{"compound": "FeSeO4", "space_group": "Pmn21", "system": "O-site N (NO) (site 1 of 3), x_N = 3.12%", "method": "HSE06 hybrid DFT", "remark": "not the ground state; doubtful", "calculated largest spacing between adjacent energy levels near the Fermi level [eV]": 1.408}
{"compound": "K4Ag2SbBi", "space_group": "Amm2", "system": "neutral Bi vacancy, 32-atom cell", "method": "r2SCAN meta-GGA", "remark": "doubtful: the moment doesn't fit the electron count, so bands are partly filled on this k-mesh", "calculated largest spacing between adjacent energy levels near the Fermi level [eV]": 0.807, "calculated electronic gap between occupied and empty levels [eV]": 0.000}
{"compound": "tetragonal perovskite BaTiO3", "method": "DD-r2SCANH", "calculated largest spacing between adjacent energy levels near the Fermi level [eV]": 3.675, "calculated electronic gap between occupied and empty levels [eV]": 3.675, "measured": "band gap = 3.1 eV (bulk)"}
{"compound": "Hf2ZrTiO8", "space_group": "P-42m", "system": "neutral missing O atom (VO) (3-fold site), 24-atom supercell", "method": "optB86b-vdW", "calculated largest spacing between adjacent energy levels near the Fermi level [eV]": 2.562, "calculated electronic gap between occupied and empty levels [eV]": 0.297}
{"compound": "1T-TiS2", "space_group": "P-3m1", "system": "I substituting for S, 1 in 18", "method": "r2SCAN+D3(BJ)", "calculated largest spacing between adjacent energy levels near the Fermi level [eV]": 0.371, "calculated electronic gap between occupied and empty levels [eV]": 0.000, "measured": "undoped TiS2 (C6, P-3m1): optical gap = 0.7 eV (298 K, Ti1+xS2, x near 0)"}
{"compound": "GaSI", "space_group": "Pmn21", "system": "neutral missing S atom (VS), 36-atom supercell", "method": "vdW-DF2", "calculated largest spacing between adjacent energy levels near the Fermi level [eV]": 0.457, "calculated electronic gap between occupied and empty levels [eV]": 0.000}
{"compound": "thortveitite-type Sc2Ge2O7", "method": "rev-vdW-DF2", "calculated largest spacing between adjacent energy levels near the Fermi level [eV]": 4.448, "calculated electronic gap between occupied and empty levels [eV]": 4.448}
{"compound": "RbCuCl3", "space_group": "C2/c", "method": "HSE06 hybrid DFT", "calculated largest spacing between adjacent energy levels near the Fermi level [eV]": 2.841, "calculated electronic gap between occupied and empty levels [eV]": 2.585, "largest single-site spin moment (m_max) [μB]": 0.651}
{"compound": "zinc-blende CdS", "space_group": "F-43m", "system": "Sr substituting for Cd, 1 in 16", "method": "DSH", "calculated largest spacing between adjacent energy levels near the Fermi level [eV]": 2.804, "calculated electronic gap between occupied and empty levels [eV]": 2.804, "measured": "undoped CdS (zincblende, F-43m): band gap = 2.4 eV (300 K, direct)"}
{"compound": "Pb6S5Te", "space_group": "P-3m1", "system": "Bi substituting for S (site 2 of 3), 1 in 15", "method": "PBEsol0", "calculated largest spacing between adjacent energy levels near the Fermi level [eV]": 0.584, "calculated electronic gap between occupied and empty levels [eV]": 0.000}
{"compound": "epsilon-InSe", "space_group": "P-6m2", "system": "V substituting for Se (site 1 of 2), 1 in 16", "method": "HSE06 hybrid DFT", "remark": "doubtful: the moment doesn't fit the electron count, so bands are partly filled on this k-mesh", "calculated largest spacing between adjacent energy levels near the Fermi level [eV]": 0.425, "calculated electronic gap between occupied and empty levels [eV]": 0.000, "net magnetic moment of the simulation cell (spin only) [μB]": 3.5, "largest single-site spin moment (m_max) [μB]": 2.848, "measured": "undoped InSe (P-6m2): band gap = 1.31 eV (4 K, near-band-edge photoluminescence peak)"}
{"compound": "α-Ga4GeO8", "system": "O-site S (SO) (next to 2 Ga and 1 Ge), x_S = 6.25%", "method": "HSE06 hybrid DFT", "calculated largest spacing between adjacent energy levels near the Fermi level [eV]": 3.135, "calculated electronic gap between occupied and empty levels [eV]": 3.135}
{"compound": "InAl5P6", "space_group": "C222", "method": "HSE06 hybrid DFT", "calculated largest spacing between adjacent energy levels near the Fermi level [eV]": 2.329, "calculated electronic gap between occupied and empty levels [eV]": 2.329}
{"compound": "KSrBrI2", "space_group": "Cmcm", "system": "Br-site S (SBr), x_S = 25%", "method": "TASK", "calculated largest spacing between adjacent energy levels near the Fermi level [eV]": 4.582, "calculated electronic gap between occupied and empty levels [eV]": 1.188}
{"compound": "CaYO2Cl", "space_group": "C2/m", "system": "Cl-site Br (BrCl), 1 in every 6 substituted", "method": "GW (G₀W₀@r2SCAN)", "calculated largest spacing between adjacent energy levels near the Fermi level [eV]": 5.734, "calculated electronic gap between occupied and empty levels [eV]": 5.734}
{"compound": "Na3TeF", "space_group": "Pm-3m", "system": "Te-site S (STe), 1 in every 8 substituted", "method": "r2SCAN+D4", "calculated largest spacing between adjacent energy levels near the Fermi level [eV]": 3.001, "calculated electronic gap between occupied and empty levels [eV]": 3.001}
{"compound": "Mg5CuO6", "space_group": "C2/m", "method": "DFT (PBEsol)", "calculated largest spacing between adjacent energy levels near the Fermi level [eV]": 2.179, "calculated electronic gap between occupied and empty levels [eV]": 0.208}
{"compound": "wurtz-stannite Ag2CdSiS4", "system": "Cd-site vanadium, 1 in every 4 substituted", "method": "HSE06 hybrid DFT", "calculated largest spacing between adjacent energy levels near the Fermi level [eV]": 1.849, "calculated electronic gap between occupied and empty levels [eV]": 1.849, "net magnetic moment of the simulation cell (spin only) [μB]": 3, "largest single-site spin moment (m_max) [μB]": 2.547, "measured": "undoped Ag2CdSiS4 (Pmn21): band gap = 2.56 eV (powder, diffuse reflectance)"}
{"compound": "zinc blende GaN", "space_group": "F-43m", "method": "DD-RSH-CAM", "calculated largest spacing between adjacent energy levels near the Fermi level [eV]": 3.529, "calculated electronic gap between occupied and empty levels [eV]": 3.529, "measured": "band gap = 3.3 eV (zincblende, low temperature)"}
{"compound": "Pb3O4", "space_group": "P42/mbc", "system": "Pb-site Cu (CuPb) (3-fold site), 1 in every 12 substituted", "method": "r2SCAN meta-GGA", "calculated largest spacing between adjacent energy levels near the Fermi level [eV]": 1.287, "calculated electronic gap between occupied and empty levels [eV]": 1.287, "measured": "Pb3O4 (P42/mbc): band gap = 2.1 eV (n-type)"}
{"compound": "InGa3P3As", "space_group": "Pm", "system": "neutral P on the In site (PIn), 32-atom supercell", "method": "HSE06 hybrid DFT", "remark": "doubtful", "calculated largest spacing between adjacent energy levels near the Fermi level [eV]": 0.855}
{"compound": "Cd3ZnSSe3", "space_group": "Pm", "system": "neutral missing Se atom (VSe) (site 3 of 3), 32-atom supercell", "method": "GW (G₀W₀@HSE06)", "calculated largest spacing between adjacent energy levels near the Fermi level [eV]": 2.664, "calculated electronic gap between occupied and empty levels [eV]": 2.664}
{"compound": "SiSe2", "space_group": "P21/c", "system": "Se-site Sb (SbSe) (site 2 of 4), 1 in every 16 substituted", "method": "HSE06+D3(BJ)", "remark": "doubtful", "calculated largest spacing between adjacent energy levels near the Fermi level [eV]": 1.102, "measured": "undoped SiSe2 (phase not stated): band gap = 2.4 eV"}
{"compound": "LiNbO3-type MgTiO3", "system": "Mg-site Na (NaMg), 1 in every 8 substituted", "method": "HSE06 hybrid DFT", "calculated largest spacing between adjacent energy levels near the Fermi level [eV]": 4.453, "calculated electronic gap between occupied and empty levels [eV]": 0.294, "net magnetic moment of the simulation cell (spin only) [μB]": 1, "largest single-site spin moment (m_max) [μB]": 0.196, "measured": "undoped MgTiO3 (R-3): band gap = 3.7 eV (298 K)"}